1. orthorhombic iridium platinum germanide (IrPtGe2) (space group Pmc2_1, no. 26): r2SCAN mean atomic volume 15.9 Å3/atom
2. tetragonal intermetallic Ca2MgRh2 (space group P4/mbm, no. 127): r2SCAN mean atomic volume 21.2 Å3/atom
3. Ca2Cu15Al2 (space group R-3m): r2SCAN mean atomic volume 13.9 Å3/atom
4. orthorhombic intermetallic CsAuGa2 (space group Cmcm, no. 63): r2SCAN mean atomic volume 29.1 Å3/atom
5. Y2In3PuTe6 (space group C2/m): r2SCAN+rVV10 mean atomic volume 33.6 Å3/atom
6. trigonal barium scandium plutonium oxide (Ba3ScPu2O9) (space group P3m1, no. 156): r2SCAN+U mean atomic volume 15.9 Å3/atom
7. orthorhombic copper chromium tin sulfide (CuCrSnS4) (space group Imma, no. 74): r2SCAN mean atomic volume 18.9 Å3/atom
8. tetragonal thallium silver cobalt chloride (TlAgCoCl4) (space group I-4, no. 82): r2SCAN+U+rVV10 mean atomic volume 28.7 Å3/atom
9. tetragonal intermetallic Sr2AgIn3Sn4 (space group P-4m2, no. 115): r2SCAN mean atomic volume 29.5 Å3/atom
10. cubic intermetallic PdGa2 (space group Fm-3m, no. 225): r2SCAN mean atomic volume 17.3 Å3/atom
11. monoclinic TlNpSe2Cl (space group P2_1/m, no. 11): r2SCAN+rVV10 mean atomic volume 31.1 Å3/atom
12. hexagonal calcium platinum silicide (Ca2Pt3Si) (space group P6_3/mmc, no. 194): r2SCAN mean atomic volume 17.9 Å3/atom
13. monoclinic C8H7FO3 (space group C2, no. 5): r2SCAN+rVV10 mean atomic volume 9.4 Å3/atom; vs experimental value: volume = 9.86 Å³/atom (122 K, diffraction)
14. tetragonal intermetallic ZrRh4Zn2Sn (space group P4/mmm, no. 123): r2SCAN mean atomic volume 15.1 Å3/atom
15. monoclinic intermetallic NbAu8Al2 (space group C2/m, no. 12): r2SCAN mean atomic volume 17.1 Å3/atom
16. tetragonal Rb7O2Br3 (space group I4/mmm, no. 139): r2SCAN+rVV10 mean atomic volume 33.8 Å3/atom
17. monoclinic platinum germanide (Pt5Ge) (space group C2/m, no. 12): r2SCAN mean atomic volume 15.3 Å3/atom
18. tetragonal intermetallic CaLaBi6 (space group P4/mmm, no. 123): r2SCAN+rVV10 mean atomic volume 30.5 Å3/atom
19. orthorhombic intermetallic Pd3Zn4 (space group Immm, no. 71): r2SCAN mean atomic volume 13.9 Å3/atom
20. monoclinic Tl2ScSbTe4 (space group P2/m, no. 10): r2SCAN+rVV10 mean atomic volume 32.4 Å3/atom
21. ScNi2Ge (space group P63/mmc): r2SCAN mean atomic volume 14.1 Å3/atom
22. triclinic C12H16Cl2MnN2O3 (space group P-1, no. 2): r2SCAN+rVV10 mean atomic volume 10.3 Å3/atom
23. hexagonal intermetallic Y3Au7Sn3 (space group P6_3/m, no. 176): r2SCAN mean atomic volume 21.3 Å3/atom; vs experimental value: volume = 20.77 Å³/atom (293 K, diffraction)
24. Cu3Hf3S8 (space group R-3m): r2SCAN mean atomic volume 19.4 Å3/atom
25. monoclinic PbFe(TeO3)2 (space group C2/c, no. 15): r2SCAN+U+rVV10 mean atomic volume 17.0 Å3/atom
26. KBiP2S7 (space group P21/c): r2SCAN+rVV10 mean atomic volume 24.2 Å3/atom
27. tetragonal lanthanum titanium rhodium silicide (La2TiRh4Si3) (space group P-4m2, no. 115): r2SCAN mean atomic volume 17.9 Å3/atom
28. monoclinic CsMn2GeI8 (space group C2/m, no. 12): r2SCAN+U+rVV10 mean atomic volume 41.0 Å3/atom
29. tetragonal intermetallic YFe4Sn6 (space group I-42m, no. 121): r2SCAN mean atomic volume 20.5 Å3/atom
30. monoclinic SbTeSe3 (space group P2_1/m, no. 11): r2SCAN+rVV10 mean atomic volume 31.8 Å3/atom
31. monoclinic MgSnSiO5 (space group C2/c, no. 15): r2SCAN mean atomic volume 11.4 Å3/atom
32. LiAcOI2 (space group P4/nmm): r2SCAN+rVV10 mean atomic volume 27.7 Å3/atom